crystal & symmetry & case & theory & remark & result & expt. \\
\hline
hexagonal CsLuO$_{2}$ & P6$_{3}$/mmc & - & DFT (LDA) & - & computed smallest direct gap 2.750 eV & - \\
tetragonal Ga$_{2}$SiS & I-42d & uniaxial [100] strain of -1% & DFT-PBEsol & - & computed smallest direct gap 1.367 eV & - \\
1T-HfSe$_{2}$ & - & uniaxial [0001] strain of +1% & TPSSh & - & computed smallest direct gap 2.075 eV & unstrained HfSe2 (1T, P-3m1): smallest direct gap = 2.02 eV (reflectivity) \\
trigonal BeCd$_{2}$Te$_{3}$ & P3m1 & in the unit cell of BeZn$_{2}$Te$_{3}$ & rev-vdW-DF2 & - & computed smallest direct gap 1.524 eV & - \\
tetragonal Na$_{2}$BaSiS$_{4}$ & I-42m & - & SCAN & - & computed smallest direct gap 3.352 eV & - \\
trigonal Pb$_{2}$Sn$_{4}$Se$_{5}$Te & P3m1 & - & rev-vdW-DF2 & - & computed smallest direct gap 0.259 eV & - \\
rhombohedral GaAlAsSb & R3m & under +1.5% shear between [11-20] and [0001] & hybrid DFT (HSE06) & - & computed smallest direct gap 0.474 eV & - \\
rhombohedral GaS & R-3m & - & HSE06+D3 & - & computed smallest direct gap 2.683 eV & GaS (3-layer polytype, R-3m): band gap = 2.55 eV (film, room-temperature photoluminescence) \\
tetragonal B$_{4}$CO$_{4}$ & I-4 & - & SCAN & - & computed smallest direct gap 6.372 eV & - \\
hexagonal RbScO$_{2}$ & P6$_{3}$/mmc & under 4.5 GPa pressure & GW (G₀W₀@r2SCAN) & - & computed smallest direct gap 6.142 eV & - \\
rhombohedral CsCu$_{2}$BiCl$_{6}$ & R-3 & -3% [0001] uniaxial strain, lateral dimensions fixed & hybrid DFT (HSE06) & - & computed smallest direct gap 3.580 eV & - \\
ScTaO4 & I-4m2 & - & SCAN & - & computed smallest direct gap 3.458 eV & - \\
rhombohedral Al$_{3}$B$_{2}$NP$_{4}$ & R3m & in the unit cell of Ga$_{3}$B$_{2}$NP$_{4}$ & HISS & - & computed smallest direct gap 1.397 eV & - \\
Mg2GaPN4 & Pmn21 & +0.8% biaxial strain in the (001) plane & DFT (r2SCAN) & - & computed smallest direct gap 3.027 eV & - \\
orthorhombic Sc$_{2}$AlN$_{3}$ & Immm & under 5 GPa pressure & evGW@r2SCAN & - & computed smallest direct gap 3.199 eV & - \\
B2 CsI & - & - & DFT (LDA) & - & computed smallest direct gap 3.833 eV & band gap = 6.4 eV \\
Hg3ZnSTe3 & R3m & +1.2% biaxial strain in the (11-20) plane & MVS & - & computed smallest direct gap 1.134 eV & - \\
BaNiO₃ (barium nickelate) & P6₃mc & ε = +2.4% along [11̄00], all other strain components zero & HISS+SOC & doubtful: the cells may differ in a second way, such as a distortion that only some of them made, so their differences needn't come from the stated change & computed smallest direct gap 3.684 eV & - \\
orthorhombic Ba$_{2}$ZnO$_{3}$ & Immm & - & DFT-PBEsol & - & computed smallest direct gap 2.185 eV & - \\
hexagonal SO$_{3}$ & P6$_{3}$22 & - & hybrid DFT (HSE06) & - & computed smallest direct gap 0.903 eV & - \\
rhombohedral ZnSe & R3m & (0001)-plane biaxial strain: +2%, cell clamped out of plane & hybrid DFT (HSE06) & - & computed smallest direct gap 2.149 eV; energy relative to the unstrained cell 8.288 meV/atom; mean in-plane stress, positive in tension 2.740 GPa & unstrained ZnSe (F-43m): band gap = 2.58 eV (298 K) \\
hexagonal SnCdSe$_{2}$ & P6$_{3}$mc & in the unit cell of SnZnSe$_{2}$ & r2SCAN+rVV10 & doubtful: the gap is so narrow that the bands may be crossed or inverted & computed smallest direct gap 0.094 eV & - \\
trigonal Ba$_{3}$Sc$_{2}$WO$_{9}$ & P-3m1 & - & DFT (r2SCAN) & - & computed smallest direct gap 2.994 eV & - \\
zinc-blende AlP & F-43m & -3% biaxial strain in the (111) plane & GLLB-SC & - & computed smallest direct gap 4.427 eV & unstrained AlP (F-43m): smallest direct gap = 3.6 eV (298 K) \\
monoclinic Cs$_{2}$CaCd$_{2}$Se$_{4}$ & C2/m & biaxially strained by -1% in the (010) plane & DD-r2SCANH & - & computed smallest direct gap 3.179 eV & - \\
monoclinic SnPbGe$_{4}$S$_{2}$Te$_{4}$ & Cm & biaxially strained by -1.5% in the (001) plane & hybrid DFT (HSE06) & - & computed smallest direct gap 0.877 eV; energy relative to the unstrained cell 2.024 meV/atom; mean in-plane stress, positive in tension -0.779 GPa & - \\
hexagonal SrTe & P6$_{3}$/mmc & under 6 GPa pressure & hybrid DFT (HSE06) & - & computed smallest direct gap 2.543 eV & SrTe (Fm-3m) at ambient pressure: smallest direct gap = 3.6 eV (optical spectroscopy) \\
monoclinic Cu$_{2}$Al$_{2}$SO$_{3}$ & Cm & - & hybrid DFT (HSE06) & - & computed smallest direct gap 1.360 eV & - \\
tetragonal InScB$_{2}$P$_{4}$ & I-42m & - & hybrid DFT (HSE06) & - & computed smallest direct gap 0.647 eV & - \\
rhombohedral BaGeO$_{3}$ & R-3 & biaxially strained by +0.5% in the (11-20) plane & hybrid DFT (HSE06) & - & computed smallest direct gap 5.337 eV & - \\
tetragonal SiGe$_{13}$ & I-4m2 & - & hybrid DFT (HSE06) & - & computed smallest direct gap 0.954 eV; hole mass (harmonic mean over directions) 0.089 m_e & - \\
rhombohedral SnBi$_{2}$Te$_{4}$ & R-3m & - & optB88-vdW & - & computed smallest direct gap 0.529 eV & - \\